Computed values

According to optB88-vdW, HfS4Sn (P-3m1) (-0.8% uniaxial deformation along [11-20]) (remark: doubtful) has an average electron effective mass of 0.46 m_0. In the lab, unstrained O4TiZr (alloy, Pbcn) shows a band gap of 3.65 eV (diffuse reflectance at room temperature). At the DFT-HSE06 level, O4TiZr (Pmma) (-3% isotropic strain within the (001) plane) shows a theoretical Eg of 3.88 eV.